Calculated properties

| compound | symmetry | system | functional | remark | result | experiment |
|---|---|---|---|---|---|---|
| BaTiO3 (barium metatitanate) | Amm2, orthorhombic | - | SevenNet-l3i5+D3(BJ) (machine-learned potential) | - | average volume per atom 13.1 Å3/atom | volume 12.87 Å³/atom (diffraction) |
| Mo3 S7 Te1 W1 | P3m1, trigonal | - | GFN1-xTB (tight binding) | - | electron effective mass 0.85 m_e | - |
| PtSSe | - | sheet, +0.8% biaxial strain in its plane | rev-vdW-DF2 | - | strain energy 1.585 meV/atom; mean normal membrane stress (tension positive) 0.809 N/m | - |
| GeHgTe2 | R-3m | - | SCAN | - | D(E) averaged from about 0.2 eV below to about 0.2 eV above E_F 0.376 states/eV per atom; Fermi velocity averaged over the Fermi surface 9.391 10⁵ m/s | - |
| rock-salt bismuth monoselenide | - | at 1 GPa | PBEsol | - | D(E) averaged from about 0.2 eV below to about 0.2 eV above E_F 0.696 states/eV per atom; Fermi velocity averaged over the Fermi surface 10.11 10⁵ m/s | - |
| HfZr3S8 | C2/m | - | LDA | - | ΔH_f -1.63 eV/atom | - |
| LiFeP2O7 (lithium iron(III) diphosphate) | P2_1, monoclinic | - | PBE | not the ground state | maximum site-projected spin moment 4.078 μB | ordered moment 4.6 μB (for Fe, at 1.5 K) |
| Al3 In1 Sb4 | R3m, rhombohedral | - | PET-OMat-S (machine-learned potential) | - | ΔH_f -0.12 eV/atom | - |
| Cd2 S1 Se1 | P-4m2, tetragonal | on the lattice of Hg2SSe | PBEsol | - | electron effective mass 0.07 m_e | - |
| C1 N1 Nb1 Zr1 | P4mm, tetragonal | +3% biaxial strain in the (001) plane | PBE | - | perpendicular strain ε_⊥ along the (001) normal -0.967 % | - |
| Mo5 N6 Zr1 | C2/m, monoclinic | +2% biaxial strain in the (010) plane | PET-OMAD-S (machine-learned potential) | - | average volume per atom 10.4 Å3/atom | - |
| InGa5Al2S8 | P3m1 | - | PET-OMAD-S+D3(BJ) (machine-learned potential) | - | c44 13.53 GPa; Poisson's ratio (Hill) 0.264 | - |
| lonsdaleite-type elemental tin | - | - | revPBE | - | c44 17.05 GPa | - |
| Mg3ZnO4 | Cmmm | +1.5% uniaxial strain along [100] | PBE | - | calculated band gap 3.09 eV | - |
| Hf1 S4 Ti1 | P-3m1, trigonal | - | PET-OMat-S+D3(BJ) (machine-learned potential) | - | c44 15.87 GPa; Poisson's ratio (Hill) 0.218 | - |
| Cr2 O5 Tl1 | Pmn2_1, orthorhombic | - | r²SCAN | - | net spin moment 0.00 μB/atom | - |